Relaxed structures from a DFT study of interstitial Cu in PbZrO3 (Pbam)

They can include metastable forms and reference structures, such as a clean host or a free molecule. Learned potentials proposed many of the starting structures, and made any amorphous part.

A periodic cell (CuO48Pb16Zr16, charge -4, net moment 1 μB), relaxed in HSE06:
81
Lattice="-5.9157 0 8.2202 5.9157 0 8.2202 0 11.8259 0" pbc="T T T"
O 0.045 3.024 1.687
O 0.068 0.047 2.012
Zr 1.409 4.515 2.034
O -0.216 9.011 1.964
Zr -1.509 1.531 2.2
O 0.051 5.998 2.188
Pb 1.831 7.502 4.042
Pb -1.287 10.125 4.03
Pb 0.899 1.53 4.122
O -2.294 1.73 4.084
O 1.643 4.19 4.079
O -1.652 7.765 4.109
O 1.122 9.955 4.085
Pb -1.872 4.481 4.153
O -2.953 5.906 5.725
O 3.016 5.88 5.783
Zr -1.529 1.469 6.024
O -0.026 5.906 6
Zr 1.673 10.486 6.041
Zr 4.312 1.387 6.143
Zr 1.425 4.496 6.138
O 0.165 2.88 6.208
Zr -1.413 7.379 6.191
Zr -4.359 10.424 6.166
O -2.762 3.16 6.315
O -3.156 8.665 6.313
O 2.777 8.749 6.265
O -0.19 8.989 6.3
O -2.845 11.773 6.298
O 3.136 3.053 6.372
O 0.04 11.81 6.529
O 2.949 0.04 6.899
Pb -1.064 10.405 8.041
Pb 1.216 1.461 8.133
O 4.728 1.386 8.232
O -1.346 1.683 8.153
Pb -1.762 4.154 8.161
Pb 4.131 4.205 8.209
O -4.176 4.668 8.185
O 1.696 4.663 8.19
O -1.77 7.195 8.209
O 4.254 7.198 8.182
Pb -4.2 7.751 8.215
Pb 1.657 7.835 8.21
O -4.497 10.209 8.224
O 1.397 10.153 8.218
Pb -4.833 1.618 8.254
Pb 4.424 10.655 8.428
O 0.122 0.09 10.035
O 3.108 3.072 9.963
O -0.033 8.838 10.041
O -2.79 3.122 10.08
O 2.804 8.723 10.085
O 3.111 11.715 10.124
Zr -1.491 1.519 10.18
O 0.161 2.905 10.23
Zr 1.419 4.511 10.219
Zr -1.404 7.368 10.235
Zr 4.483 7.39 10.201
O -3.183 8.676 10.187
O -2.852 11.782 10.178
Zr -4.379 10.39 10.282
O -0.018 5.9 10.434
Zr 1.457 10.375 10.364
O -2.912 5.888 10.623
O 3.001 5.878 10.647
Cu -2.904 0.169 12.25
O -1.345 1.593 12.283
Pb 1.233 1.743 12.322
O 1.654 4.071 12.311
Pb -1.884 4.453 12.26
O -1.66 7.778 12.292
O 2.018 10.169 12.347
Pb 1.851 7.543 12.39
Pb -1.069 10.174 12.437
O 0.012 5.936 14.187
O -0.093 8.942 14.316
O 0.006 11.788 14.31
Zr 1.399 4.498 14.388
Zr -1.425 7.389 14.384
O 0.179 2.83 14.484

A periodic cell (CuO48Pb16Zr16, charge -5), relaxed in HSE06:
81
Lattice="-5.9157 0 8.2202 5.9157 0 8.2202 0 11.8259 0" pbc="T T T"
O 0.003 3.066 1.53
O -0.029 8.846 1.793
Zr 1.398 4.485 2.039
Zr -1.392 7.42 2.007
O 0.023 5.938 2.139
O 0.008 11.758 2.072
Zr -1.485 1.593 2.187
Pb -1.278 10.477 3.974
Pb 0.802 1.374 4.081
O -2.301 1.852 4.081
O 1.66 4.248 4.074
Pb 1.814 7.517 4.061
O -1.599 7.635 4.101
O 1.1 9.841 4.063
Pb -1.863 4.491 4.171
O -2.951 5.9 5.764
O 3.019 5.867 5.808
O -0.021 5.903 6.018
Zr 1.586 10.483 6.025
Zr -1.527 1.448 6.054
Zr 4.315 1.407 6.143
O 0.164 2.844 6.146
Zr 1.411 4.473 6.128
Zr -1.391 7.419 6.17
O 2.747 8.741 6.214
Zr -4.377 10.415 6.157
O -2.774 3.151 6.336
O -3.141 8.672 6.259
O -2.865 11.805 6.309
O 3.14 3.057 6.373
O -0.154 9.016 6.358
O 2.929 0.051 6.831
O 0.035 11.809 6.769
Pb -1.118 10.371 8.133
O 4.731 1.294 8.239
Pb 1.207 1.443 8.16
Pb -4.824 1.617 8.17
O -1.343 1.742 8.174
Pb -1.78 4.178 8.16
Pb 4.132 4.298 8.217
O 1.648 4.642 8.185
O -4.152 4.67 8.189
O -1.738 7.21 8.196
O 4.189 7.201 8.186
Pb -4.231 7.767 8.23
Pb 1.683 7.829 8.21
O -4.409 10.219 8.208
O 1.533 10.139 8.251
Pb 4.314 10.694 8.399
O 0.097 0.058 10.029
O 3.119 3.104 9.952
O -0.039 8.852 10.013
O -2.801 3.115 10.099
O -2.852 11.787 10.143
Zr -1.505 1.524 10.192
Zr 1.423 4.515 10.216
Zr -1.406 7.352 10.216
O -3.128 8.678 10.187
O 2.806 8.696 10.163
O 3.104 11.754 10.166
O 0.174 2.877 10.289
Zr -4.368 10.352 10.281
O -0.015 5.896 10.439
Zr 1.458 10.366 10.379
O -2.9 5.877 10.577
O 2.988 5.857 10.62
Cu -2.907 0.109 12.237
O -1.403 1.571 12.297
Pb 1.271 1.766 12.307
O 1.641 4.091 12.329
Pb -1.897 4.488 12.258
O -1.638 7.754 12.295
Pb 1.937 7.55 12.352
Pb -1.071 10.135 12.417
O 2.041 10.276 12.356
O -0.006 5.935 14.233
O 0.004 11.794 14.322
Zr 1.407 4.527 14.397
Zr -1.444 7.396 14.395
O -0.101 8.945 14.365
O 0.173 2.832 14.525

A periodic cell (CuO48Pb16Zr16, charge +3), relaxed in DD-RSH-CAM with forces of up to 0.13 eV/Å left:
81
Lattice="-5.9157 0 8.2202 5.9157 0 8.2202 0 11.8259 0" pbc="T T T"
O -0.009 2.942 1.664
O -0.233 9.011 2.018
Zr -1.453 1.514 2.117
Zr 1.486 4.453 2.133
Zr -1.429 7.335 2.063
O -0.116 5.816 2.217
O 0.019 0.017 2.404
Pb -1.09 10.351 3.953
O -1.217 1.859 4.136
O -1.74 7.48 4.113
Pb 1.84 7.628 4.055
O 1.331 10.042 4.085
O 1.159 4.129 4.156
Pb -1.186 4.59 4.246
Pb 1.199 1.446 4.272
O 0.018 0.03 5.825
O -0.118 5.862 5.991
O 2.936 0.029 6.13
Zr -1.588 1.464 6.112
Zr -1.402 7.424 6.141
Zr 1.526 10.341 6.124
O -2.912 11.779 6.128
Zr 1.569 4.462 6.154
O -2.974 5.832 6.178
O 2.767 8.756 6.205
Zr -4.352 10.424 6.185
O -3.041 2.903 6.291
O 2.982 2.972 6.257
O 2.857 5.971 6.26
O -3.187 8.702 6.257
O -0.011 2.934 6.427
O -0.173 9.007 6.366
Pb -2.024 4.86 8.141
Pb 2.08 1.069 8.211
O 4.346 1.359 8.219
O -1.221 1.556 8.226
Pb -4.433 1.92 8.212
Cu -0.009 2.917 8.227
O 1.188 4.284 8.221
O -4.348 4.448 8.228
O -1.754 7.264 8.215
Pb 1.888 7.454 8.239
O 4.276 7.548 8.217
Pb -4.148 7.679 8.206
Pb 4.743 10.022 8.21
O -4.692 10.265 8.215
Pb -1.069 10.256 8.229
O 1.294 10.545 8.219
Pb 4.576 4.139 8.267
O 0 2.929 10.027
O 2.865 5.965 10.122
O -0.17 8.999 10.061
O -3.049 2.887 10.203
O 3.009 2.994 10.156
O -3.185 8.705 10.173
O 2.748 8.737 10.236
Zr -4.35 10.416 10.25
O 2.933 0.031 10.308
Zr -1.59 1.456 10.33
Zr 1.574 4.46 10.284
O -2.969 5.85 10.323
Zr -1.402 7.402 10.281
Zr 1.521 10.353 10.309
O -2.907 11.768 10.309
O -0.089 5.872 10.467
O 0.021 0.024 10.606
Pb -1.204 4.577 12.149
Pb 1.184 1.431 12.173
O -1.202 1.855 12.305
O 1.179 4.122 12.284
O -1.727 7.517 12.318
Pb 1.818 7.654 12.348
O 1.332 10.033 12.348
Pb -1.106 10.319 12.504
O 0.021 0.015 14.036
O -0.109 5.827 14.215
Zr -1.456 1.522 14.325
Zr 1.444 4.451 14.296
Zr -1.441 7.329 14.372
O -0.234 9.014 14.417
O -0.001 2.939 14.778

A periodic cell (CuO48Pb16Zr16, charge +2, net moment 1 μB), relaxed in DD-RSH-CAM:
81
Lattice="-5.9157 0 8.2202 5.9157 0 8.2202 0 11.8259 0" pbc="T T T"
O 0.196 2.832 1.925
O -0.151 8.999 1.866
Zr 1.403 4.523 2.026
Zr -1.4 7.383 2.077
O 0.008 5.941 2.177
O -0.073 11.779 2.336
Cu 2.955 0.009 4.108
O -1.338 1.807 4.109
Pb 0.946 1.866 4.107
O 1.614 4.136 4.108
Pb -1.897 4.465 4.098
Pb 1.891 7.433 4.116
O -1.673 7.68 4.109
O 1.617 10.313 4.109
Pb -1.192 10.54 4.116
O 2.959 5.918 5.772
O -2.957 0.004 5.892
O -2.955 5.918 5.863
O -0.071 11.781 5.881
O 2.957 0.007 6.041
O 0.017 5.947 6.04
Zr -1.397 7.381 6.141
Zr -1.566 1.45 6.168
Zr 4.427 1.503 6.211
Zr 1.404 4.52 6.191
Zr 1.486 10.338 6.213
Zr -4.356 10.392 6.168
O 0.193 2.833 6.293
O -0.155 9.003 6.345
O -2.802 3.06 6.389
O 3.148 3.101 6.388
O 2.756 8.734 6.381
O -3.128 8.771 6.374
O -1.217 1.25 8.191
O 4.697 1.251 8.247
Pb 1.148 1.628 8.179
Pb -1.847 4.302 8.177
O -4.176 4.656 8.219
O 1.74 4.654 8.218
O -1.742 7.195 8.218
O 4.173 7.191 8.217
Pb -4.072 7.538 8.178
Pb 4.764 10.209 8.186
O -4.702 10.587 8.19
O 1.213 10.587 8.246
Pb -4.768 1.631 8.253
Pb 4.069 4.299 8.259
Pb 1.845 7.535 8.261
Pb -1.152 10.211 8.259
O 0.149 2.841 10.087
O -2.764 3.105 10.051
O 3.121 3.067 10.057
O -3.153 8.74 10.052
O 2.795 8.777 10.054
O -0.198 9.01 10.145
Zr -1.489 1.503 10.225
Zr -1.408 7.32 10.247
Zr -4.43 10.338 10.226
Zr 4.351 1.447 10.269
Zr 1.395 4.458 10.296
Zr 1.561 10.389 10.269
O -2.96 0.008 10.396
O -0.014 5.899 10.395
O 2.952 0.009 10.545
O 0.068 0.063 10.557
O 2.957 5.92 10.574
O -2.959 5.921 10.664
Pb 1.194 1.294 12.322
O -1.624 1.531 12.328
O 1.671 4.161 12.328
Pb -1.895 4.408 12.322
Pb 1.892 7.38 12.341
O -1.615 7.705 12.329
Pb -0.953 9.975 12.33
O 1.332 10.034 12.328
O 0.071 0.065 14.099
O -0.007 5.904 14.261
Zr 1.397 4.457 14.36
Zr -1.405 7.318 14.411
O -0.201 9.011 14.51
O 0.146 2.845 14.575

A periodic cell (CuO48Pb16Zr16, charge +1), relaxed in DD-RSH-CAM with forces of up to 0.12 eV/Å left:
81
Lattice="-5.9157 0 8.2202 5.9157 0 8.2202 0 11.8259 0" pbc="T T T"
O -0.2 9.006 1.839
O 0.205 2.838 1.928
Zr 1.407 4.527 2.037
Zr -1.413 7.373 2.063
O 0.008 5.946 2.156
O -0.04 11.806 2.34
O -1.345 1.795 4.109
Pb 0.956 1.808 4.104
O 1.637 4.146 4.108
Pb -1.895 4.432 4.1
Pb 1.857 7.516 4.119
O -1.647 7.704 4.109
O 1.263 10.006 4.108
Pb -1.108 10.379 4.111
O -2.948 5.909 5.84
O 2.981 5.893 5.856
O -0.039 11.806 5.878
O -2.961 0.003 6.038
O 2.962 0.002 6.066
O 0.016 5.951 6.06
Zr -1.574 1.438 6.17
Zr 4.431 1.488 6.204
Zr 1.409 4.524 6.179
Zr -1.411 7.371 6.156
Zr -4.356 10.399 6.176
Zr 1.499 10.378 6.171
O 0.203 2.84 6.292
O -3.161 8.739 6.348
O 2.728 8.726 6.307
O -2.78 3.081 6.377
O 3.154 3.082 6.37
O -0.203 9.008 6.375
O -1.196 1.297 8.2
O 4.72 1.297 8.238
Pb 1.153 1.65 8.169
Pb -1.836 4.293 8.208
Pb 4.081 4.293 8.227
O -4.163 4.638 8.218
O 1.754 4.637 8.219
O -1.77 7.228 8.221
O 4.146 7.228 8.216
Pb -4.103 7.565 8.22
Pb 1.813 7.565 8.219
Pb -1.142 10.192 8.237
Pb 4.774 10.191 8.204
O -4.71 10.513 8.217
O 1.206 10.512 8.219
Pb -4.761 1.651 8.264
O 0.183 2.841 10.053
O -2.756 3.086 10.071
O 3.141 3.086 10.065
O -3.182 8.732 10.124
O 2.76 8.744 10.085
O -0.215 9.006 10.146
Zr -1.484 1.487 10.232
Zr 4.342 1.436 10.266
Zr 1.405 4.47 10.284
Zr -1.414 7.315 10.258
Zr -4.415 10.377 10.267
Zr 1.559 10.398 10.262
O -2.955 0.004 10.37
O 2.953 0.005 10.399
O 0 5.909 10.384
O 0.048 0.042 10.545
O -2.939 5.896 10.58
O 2.964 5.912 10.597
Cu -2.863 0.122 12.328
Pb 1.093 1.404 12.328
O -1.328 1.761 12.329
O 1.656 4.135 12.328
Pb -1.887 4.394 12.321
Pb 1.89 7.432 12.336
O -1.625 7.685 12.329
Pb -0.977 10.009 12.332
O 1.33 10.052 12.329
O 0.049 0.042 14.111
O 0.007 5.913 14.273
Zr 1.407 4.468 14.371
Zr -1.412 7.312 14.4
O -0.217 9.008 14.509
O 0.181 2.842 14.606

A periodic cell (CuO48Pb16Zr16, net moment 1 μB), relaxed in DD-RSH-CAM with forces of up to 0.12 eV/Å left:
81
Lattice="-5.9157 0 8.2202 5.9157 0 8.2202 0 11.8259 0" pbc="T T T"
O 0.163 2.899 1.84
O -0.242 9.041 1.921
Zr 1.413 4.532 2.025
Zr -1.415 7.377 2.061
O 0.041 5.98 2.163
O 0.006 0.028 2.337
O -1.847 1.637 4.109
Pb 0.964 1.813 4.103
O 1.688 4.162 4.107
Pb -1.892 4.408 4.09
Pb 1.848 7.545 4.114
O -1.659 7.715 4.11
O 1.284 10.003 4.109
Pb -1.103 10.311 4.118
O -2.899 5.861 5.822
O 0.008 0.027 5.882
O 3.022 5.871 5.869
Zr -1.578 1.428 6.137
O 0.052 5.987 6.058
O 3.053 11.737 6.137
Zr 4.442 1.474 6.208
Zr 1.417 4.528 6.19
Zr -1.41 7.372 6.158
Zr -4.369 10.401 6.188
Zr 1.517 10.397 6.161
O -2.901 11.743 6.204
O -3.204 8.687 6.308
O 2.702 8.699 6.284
O -0.248 9.046 6.288
O 0.158 2.902 6.385
O 3.136 3.054 6.408
O -2.814 3.049 6.458
O -1.184 1.254 8.209
O 4.729 1.258 8.23
Pb 1.149 1.655 8.178
Pb -1.821 4.264 8.203
Pb 4.097 4.263 8.23
O -4.158 4.706 8.214
O 1.757 4.7 8.223
O -1.766 7.274 8.218
O 4.152 7.272 8.218
Pb -4.115 7.572 8.236
Pb 1.803 7.57 8.203
Pb 4.743 10.248 8.22
Pb -1.175 10.259 8.215
O -4.73 10.424 8.234
O 1.183 10.426 8.202
Pb -4.766 1.657 8.253
O 0.177 2.868 10.04
O -2.772 3.062 10.034
O 3.114 3.06 9.994
O 2.722 8.697 10.116
Zr -1.474 1.471 10.228
O -3.21 8.703 10.153
O -0.238 9.027 10.19
Zr 1.546 10.395 10.25
O 3.003 11.752 10.235
Zr 4.336 1.422 10.297
Zr 1.416 4.484 10.273
Zr -1.41 7.328 10.26
Zr -4.4 10.396 10.278
O -2.863 11.736 10.297
O 0.035 5.942 10.389
O 0.092 0.059 10.505
O -2.9 5.876 10.57
O 3.013 5.863 10.614
Cu -2.878 0.263 12.328
Pb 1.18 1.472 12.319
O -1.302 1.734 12.329
O 1.674 4.086 12.328
Pb -1.891 4.412 12.318
Pb 1.885 7.492 12.347
O -1.635 7.697 12.329
Pb -0.989 10.032 12.328
O 1.35 10.075 12.329
O 0.097 0.064 14.157
O 0.048 5.952 14.265
Zr 1.421 4.481 14.382
Zr -1.408 7.323 14.397
O -0.24 9.028 14.465
O 0.169 2.876 14.626

A periodic cell (CuO48Pb16Zr16, charge -1), relaxed in DD-RSH-CAM:
81
Lattice="-5.9157 0 8.2202 5.9157 0 8.2202 0 11.8259 0" pbc="T T T"
O 0.168 2.89 1.831
Zr 1.424 4.529 2.006
Zr -1.404 7.383 2.002
O 0.016 11.815 1.992
O -0.2 9.011 2.062
Zr -1.542 1.506 2.22
O 0.003 5.934 2.151
Cu 2.937 0.323 4.096
O -2.337 1.435 4.094
Pb 0.907 1.838 4.095
O 1.588 4.105 4.097
Pb -1.89 4.559 4.094
Pb 1.868 7.466 4.1
O -1.655 7.713 4.098
Pb -1.085 10.052 4.088
O 1.358 10.177 4.097
O -2.924 5.889 5.772
O 2.986 5.877 5.766
Zr -1.544 1.507 5.971
O 0.01 5.944 6.043
O -0.205 9.02 6.14
Zr 4.422 1.492 6.182
Zr 1.425 4.537 6.186
Zr -1.415 7.383 6.186
O 2.736 8.677 6.243
Zr -4.384 10.437 6.17
Zr 1.576 10.387 6.16
O 3.092 11.726 6.215
O 0.02 11.819 6.224
O -3.13 8.728 6.287
O -2.796 11.694 6.342
O 0.166 2.897 6.366
O -2.782 3.08 6.359
O 3.149 3.086 6.389
Pb -1.297 10.647 7.908
Pb 1.101 1.633 8.145
O -1.26 1.392 8.167
O 4.661 1.372 8.246
Pb -4.81 1.637 8.243
Pb -1.813 4.196 8.17
Pb 4.102 4.207 8.237
O -4.162 4.648 8.195
O 1.754 4.655 8.22
O -1.741 7.24 8.216
O 4.173 7.252 8.198
Pb -4.124 7.749 8.19
Pb 1.786 7.747 8.219
O -4.591 10.184 8.22
O 1.347 10.173 8.195
Pb 4.631 10.669 8.472
O -2.76 3.094 10.039
O 0.173 2.883 10.071
O 3.142 3.089 10.055
O 3.118 11.696 10.069
Zr -1.492 1.487 10.225
Zr -1.404 7.372 10.237
O -3.174 8.683 10.163
O 2.773 8.71 10.158
Zr 1.535 10.446 10.239
O -2.822 11.726 10.199
O 0.125 0.09 10.255
Zr 1.401 4.5 10.256
Zr -4.341 10.392 10.25
O -0.008 5.914 10.41
O -0.117 8.937 10.397
O -2.932 5.879 10.649
O 2.985 5.898 10.655
O -1.319 1.649 12.318
Pb 1.224 1.63 12.316
O 1.651 4.085 12.318
Pb -1.891 4.449 12.306
Pb 1.873 7.537 12.272
O -1.701 7.692 12.317
Pb -1.008 9.991 12.309
O 1.42 10.277 12.316
O -0.013 5.913 14.233
O -0.123 8.946 14.239
O 0.125 0.092 14.386
Zr 1.402 4.51 14.375
Zr -1.402 7.375 14.393
O 0.168 2.887 14.575

A periodic cell (CuO48Pb16Zr16, charge -2, net moment 1 μB), relaxed in DD-RSH-CAM:
81
Lattice="-5.9157 0 8.2202 5.9157 0 8.2202 0 11.8259 0" pbc="T T T"
O 0.111 2.939 1.789
Zr 1.397 4.526 2.028
O 0.021 11.823 2.048
O -0.159 8.943 2.062
Zr -1.488 1.52 2.202
O 0.011 5.947 2.174
Pb 1.82 7.584 3.987
O -2.209 1.587 4.093
O 1.655 4.085 4.09
Pb -1.89 4.547 4.103
O -1.682 7.706 4.104
O 1.21 10.029 4.085
Pb -1.13 10.052 4.114
Pb 0.947 1.717 4.261
O -2.933 5.861 5.781
O 3.015 5.855 5.803
O -0.014 5.925 6.03
O 0.044 0.028 6.125
Zr -1.575 1.452 6.069
Zr 4.357 1.467 6.142
Zr 1.659 10.517 6.071
Zr 1.433 4.548 6.163
Zr -1.426 7.36 6.183
O -3.202 8.658 6.224
O 2.785 8.769 6.242
O -0.246 9.015 6.219
Zr -4.379 10.453 6.18
O 0.213 2.881 6.273
O -2.895 11.781 6.306
O -2.795 3.09 6.368
O 3.14 3.058 6.416
O 3.04 11.821 6.799
Pb -1.03 10.352 8.111
O 4.761 1.365 8.236
O -1.253 1.555 8.159
Pb -4.806 1.679 8.247
Pb 1.206 1.654 8.186
Pb -1.833 4.156 8.192
Pb 4.09 4.228 8.25
O -4.199 4.594 8.196
O 1.714 4.629 8.207
O 4.202 7.219 8.187
O -1.778 7.319 8.204
Pb -4.171 7.77 8.224
Pb 1.752 7.823 8.186
O -4.495 10.155 8.219
O 1.307 10.201 8.159
Pb 4.454 10.745 8.346
O 3.116 3.041 9.98
O 3.089 11.741 10.041
O 0.109 0.047 10.14
O 0.207 2.876 10.149
O -2.765 3.077 10.071
O 2.796 8.741 10.062
O -0.111 8.934 10.096
Zr -1.46 1.479 10.197
Zr 1.407 4.536 10.244
Zr -1.399 7.39 10.235
Zr 4.48 7.394 10.211
O -3.187 8.686 10.229
Zr -4.407 10.419 10.241
O -2.87 11.78 10.204
Zr 1.544 10.431 10.291
O -0.028 5.91 10.393
O 3.022 5.833 10.599
O -2.925 5.863 10.587
Cu -2.904 0.241 12.233
Pb -1.895 4.477 12.232
O -1.29 1.61 12.291
Pb 1.266 1.713 12.308
O 1.668 4.067 12.314
O -1.681 7.711 12.297
O 1.653 10.189 12.309
Pb 1.819 7.639 12.464
Pb -1.111 10.054 12.475
O 0.013 5.927 14.224
O -0.124 8.921 14.254
O -0.009 11.765 14.315
Zr 1.394 4.497 14.382
Zr -1.435 7.348 14.396
O 0.186 2.824 14.501

A periodic cell (CuO48Pb16Zr16, charge -3), relaxed in DD-RSH-CAM with forces of up to 0.13 eV/Å left:
81
Lattice="-5.9157 0 8.2202 5.9157 0 8.2202 0 11.8259 0" pbc="T T T"
O 0.119 2.921 1.835
O 0.004 11.819 1.942
Zr 1.4 4.527 2.035
O -0.166 8.952 2.055
Zr -1.503 1.511 2.224
O -0.001 5.935 2.186
Pb 1.862 7.594 4.025
O -2.249 1.632 4.102
O 1.635 4.056 4.089
Pb -1.899 4.553 4.085
O -1.682 7.71 4.108
Pb -1.186 10.043 4.104
O 1.188 10.104 4.078
Pb 0.955 1.724 4.263
O -2.941 5.858 5.774
O 3.003 5.87 5.751
O -0.013 5.909 6.023
Zr 4.33 1.423 6.127
Zr -1.572 1.477 6.054
Zr 1.737 10.514 6.059
O 0.196 2.881 6.234
Zr 1.438 4.532 6.163
Zr -1.427 7.335 6.194
O 2.77 8.744 6.242
O -0.258 8.999 6.22
Zr -4.37 10.444 6.166
O 0.065 0.017 6.266
O -2.805 3.1 6.349
O -3.191 8.632 6.268
O -2.851 11.763 6.316
O 3.16 3.075 6.374
O 2.988 0.054 6.905
Pb -1.002 10.411 7.964
Pb 1.205 1.538 8.215
O 4.726 1.46 8.229
O -1.305 1.649 8.152
Pb -1.822 4.12 8.182
Pb 4.101 4.162 8.233
O -4.226 4.579 8.198
O 1.716 4.612 8.198
O 4.256 7.23 8.175
O -1.785 7.264 8.211
Pb -4.165 7.763 8.219
Pb 1.694 7.851 8.234
O -4.462 10.147 8.203
O 1.356 10.163 8.167
Pb -4.852 1.649 8.273
Pb 4.38 10.718 8.457
O 0.124 0.087 9.998
O 3.118 3.049 10.001
O -0.005 8.823 10.023
O 2.821 8.758 10.046
O -2.775 3.087 10.076
O 3.062 11.74 10.075
Zr -1.484 1.492 10.199
O 0.189 2.885 10.178
Zr 1.396 4.529 10.229
Zr -1.396 7.392 10.241
Zr 4.478 7.387 10.191
O -3.173 8.699 10.213
Zr -4.404 10.406 10.233
O -2.898 11.805 10.215
O -0.056 5.879 10.393
Zr 1.446 10.385 10.364
O 3.004 5.849 10.599
O -2.946 5.874 10.631
Cu -2.936 0.206 12.264
O -1.28 1.589 12.268
Pb 1.238 1.751 12.318
O 1.662 4.077 12.307
Pb -1.89 4.48 12.264
O -1.668 7.752 12.286
O 1.96 10.133 12.337
Pb 1.829 7.648 12.47
Pb -1.085 10.202 12.474
O -0.003 5.924 14.206
O -0.09 8.928 14.247
O 0.005 11.775 14.31
Zr 1.38 4.496 14.384
Zr -1.425 7.386 14.385
O 0.183 2.821 14.456

A periodic cell (CuO48Pb16Zr16, charge -4, net moment 1 μB), relaxed in DD-RSH-CAM:
81
Lattice="-5.9157 0 8.2202 5.9157 0 8.2202 0 11.8259 0" pbc="T T T"
O 0.056 3.016 1.735
O 0.026 0.024 1.869
Zr 1.395 4.528 2.038
O -0.219 9.012 2.018
O 0.05 5.997 2.142
Zr -1.513 1.525 2.229
Pb 1.873 7.548 4.028
O -2.284 1.783 4.098
O 1.653 4.239 4.069
O -1.659 7.719 4.108
Pb -1.212 10.072 4.065
O 1.178 10.053 4.069
Pb 0.89 1.553 4.189
Pb -1.913 4.457 4.163
O -2.947 5.899 5.778
O 3.013 5.891 5.801
Zr -1.559 1.466 6.043
O -0.015 5.9 6.036
Zr 4.305 1.385 6.134
O 0.184 2.856 6.134
Zr 1.442 4.503 6.136
Zr 1.7 10.485 6.069
Zr -1.397 7.348 6.185
O 2.764 8.741 6.248
O -0.217 9.005 6.236
Zr -4.369 10.431 6.156
O 3.139 3.057 6.327
O -2.757 3.164 6.305
O -3.171 8.639 6.272
O -2.859 11.776 6.284
O 0.047 11.818 6.563
O 2.964 0.036 6.922
Pb -1.024 10.374 8.02
Pb 1.195 1.445 8.127
O 4.679 1.536 8.221
O -1.348 1.725 8.159
Pb -1.793 4.128 8.174
Pb 4.128 4.101 8.222
O -4.184 4.583 8.192
O 1.681 4.584 8.183
O -1.758 7.272 8.204
O 4.255 7.283 8.181
Pb -4.151 7.746 8.196
Pb 1.702 7.834 8.243
O -4.466 10.136 8.199
O 1.389 10.129 8.21
Pb -4.886 1.645 8.266
Pb 4.388 10.63 8.504
O 0.114 0.084 9.972
O 3.111 3.073 10.007
O -0.005 8.819 10.05
O -2.763 3.126 10.12
O 2.819 8.755 10.079
O 3.095 11.734 10.127
Zr -1.482 1.503 10.193
Zr 1.419 4.516 10.205
Zr -1.387 7.364 10.233
Zr 4.481 7.367 10.201
O -3.181 8.689 10.204
Zr -4.391 10.387 10.226
O -2.892 11.799 10.201
O 0.166 2.9 10.267
O -0.027 5.891 10.385
Zr 1.435 10.371 10.385
O -2.912 5.899 10.585
O 2.999 5.88 10.581
Pb -1.914 4.433 12.221
Cu -2.931 0.144 12.273
O -1.317 1.568 12.278
Pb 1.227 1.791 12.321
O 1.66 4.104 12.314
O -1.667 7.76 12.286
Pb 1.865 7.593 12.445
O 1.999 10.137 12.351
Pb -1.066 10.165 12.473
O 0.025 5.952 14.235
O -0.095 8.938 14.257
O 0.186 2.835 14.44
Zr 1.39 4.507 14.396
Zr -1.428 7.37 14.39
O -0.001 11.786 14.361

A periodic cell (CuO48Pb16Zr16, charge -5), relaxed in DD-RSH-CAM with forces of up to 0.10 eV/Å left:
81
Lattice="-5.9157 0 8.2202 5.9157 0 8.2202 0 11.8259 0" pbc="T T T"
O -0.001 3.054 1.526
O -0.001 8.823 1.849
Zr 1.38 4.494 2.038
Zr -1.385 7.422 2.007
O 0.004 11.744 2.045
O 0 5.915 2.099
Zr -1.491 1.594 2.207
Pb 1.834 7.612 4.049
Pb -1.23 10.517 3.996
Pb 0.795 1.414 4.109
O -2.299 1.89 4.093
O 1.671 4.271 4.067
O -1.62 7.535 4.1
O 1.187 9.928 4.055
Pb -1.89 4.508 4.16
O -2.947 5.876 5.817
O 3.025 5.859 5.835
O -0.011 5.898 6.046
Zr 4.329 1.433 6.136
Zr -1.56 1.464 6.073
O 0.167 2.823 6.11
Zr 1.418 4.474 6.121
Zr -4.381 10.429 6.144
Zr 1.611 10.47 6.062
Zr -1.373 7.403 6.164
O -3.142 8.652 6.228
O 2.734 8.728 6.204
O -2.798 3.132 6.346
O -0.171 9.033 6.311
O -2.846 11.782 6.286
O 3.139 3.041 6.371
O 2.944 0.048 6.829
O 0.046 11.807 6.766
Pb -1.084 10.368 8.101
O 4.72 1.29 8.24
Pb 1.192 1.438 8.152
Pb -4.865 1.653 8.18
O -1.341 1.741 8.184
Pb -1.823 4.155 8.181
Pb 4.085 4.294 8.249
O -4.161 4.611 8.193
O 1.638 4.59 8.18
O -1.742 7.27 8.191
O 4.201 7.262 8.183
Pb -4.167 7.754 8.205
O 1.535 10.123 8.25
O -4.382 10.165 8.18
Pb 1.722 7.824 8.266
Pb 4.26 10.753 8.423
O 0.109 0.059 9.992
O 3.108 3.082 9.964
O -0.008 8.83 10.004
O -2.791 3.097 10.121
Zr -1.504 1.504 10.209
Zr 1.407 4.52 10.206
Zr -1.403 7.361 10.215
O -3.118 8.688 10.2
O 2.811 8.698 10.174
Zr -4.389 10.351 10.218
O -2.863 11.778 10.187
O 3.104 11.755 10.185
O 0.18 2.865 10.303
O -0.033 5.885 10.4
Zr 1.43 10.358 10.404
O 2.99 5.823 10.539
O -2.897 5.866 10.531
Pb -1.925 4.503 12.219
Cu -2.946 0.098 12.286
O -1.376 1.564 12.3
Pb 1.276 1.804 12.282
O 1.643 4.115 12.332
O -1.654 7.735 12.289
Pb 1.953 7.612 12.396
O 2.031 10.243 12.358
Pb -1.069 10.143 12.454
O 0.001 5.945 14.274
O -0.104 8.951 14.287
O 0.016 11.792 14.319
Zr 1.397 4.536 14.403
Zr -1.448 7.382 14.396
O 0.16 2.836 14.533
